DFT results

PbGe2SSe2 (space group Imm2, orthorhombic)
functional: AK13
theoretical band gap: 1.1 eV

B2NSb, 2D sheet, +2.25% equibiaxial in-plane strain
functional: LDA
minimum optical phonon frequency ω_min at the Γ point (imaginary modes negative): 139.4 cm-1

In2PAs (space group P-4m2, tetragonal)
functional: GFN1-xTB (tight binding)
remark: without LO-TO splitting
highest-frequency Γ mode without LO–TO splitting: 337 cm-1

ZrTiSe3Te (space group Cm)
functional: r²SCAN+rVV10
V/N: 25 Å³/atom

C10H10O4Te2 (space group P-1), at 1.5 GPa
functional: r²SCAN+D3(BJ)
remark: doubtful: the cell may not be fully relaxed
electron effective mass m*: 1.29 mₑ

Ba4AsTe2I (space group I4/mmm, tetragonal)
functional: LAK
theoretical band gap: 1.1 eV

ZrCoGe (space group Pnma, orthorhombic)
functional: HSE06
V/N: 15 Å³/atom

PtCu6Tl (space group P-6m2, hexagonal)
functional: r²SCAN-L
remark: doubtful
average DOS within approximately ±0.2 eV of the Fermi level: 0.322 states/eV per atom

3R-ScCuO2, (0001) in-plane biaxial strain of +1.5%
functional: HSE06
lattice parameter a: 3.278 Å
c-axis lattice parameter: 16.98 Å
calculated density: 4.432 g/cm^3
mean nearest-neighbour distance: 1.911 Å
distance from scandium to the closest atom in its first coordination shell: 2.138 Å
maximum distance from Sc to its first-shell neighbors: 2.138 Å
experiment: unstrained ScCuO2 (R-3m): a = 3.216, c = 17.089 Å (diffraction)

W3S2Se4 (space group P3m1, trigonal), +1.5% uniaxial strain parallel to [11-20]
functional: sX-LDA
theoretical band gap: 0.9 eV

Rh6CoPt (space group Cmmm, orthorhombic)
functional: PBEsol
remark: without LO-TO splitting
highest-frequency Γ mode without LO–TO splitting: 256 cm-1

Cs6AgAuO2 (space group P-6m2, hexagonal)
functional: TM
formation energy: -0.6 eV/atom

ScPt5P (space group P4/mmm, tetragonal)
functional: revTPSS
remark: doubtful: it includes the strain energy of another functional's geometry
formation energy: -0.8 eV/atom

RhAgCu5Al (space group Pmm2, orthorhombic)
functional: SevenNet-l3i5 (machine-learned potential)
B0: 147 GPa

CsRbSrH4 (space group Cmcm, orthorhombic)
functional: AM05
mh* (harmonic average over directions): 1.282 mₑ

MgPbMn2Te4 (space group R3m, rhombohedral), at the lattice parameters of MgHgMn2Te4
functional: HSE12s
maximum atom-resolved spin moment: 4.723 Bohr magnetons